compound	symmetry	system	measured	functional	result
orthorhombic ScGe$_2$	Cmcm, no. 63	+2.25% shear, axes [100] and [001]	unstrained ScGe2 (Cmcm): band gap 0 eV (a metal, no gap)	GGA-PBEsol	computed bandgap energy 0.00 eV
monoclinic BaSrPt$_2$Zn$_3$	Cm, no. 8	in the BaSrPt$_2$Al$_3$ lattice	-	GGA-PBEsol	near-Fermi-level density of states (DOS, window half-width ≈ 0.2 eV) 0.507 states/eV per atom
tetragonal WIr$_2$Co	I4/mmm, no. 139	-	-	MACE-MPA-0 (machine-learned potential)	K$_0$ 324 GPa
hexagonal CaAuBi	P6$_3$mc, no. 186	-1.5% isotropic strain within the (0001) plane	-	HSE	computed bandgap energy 0.00 eV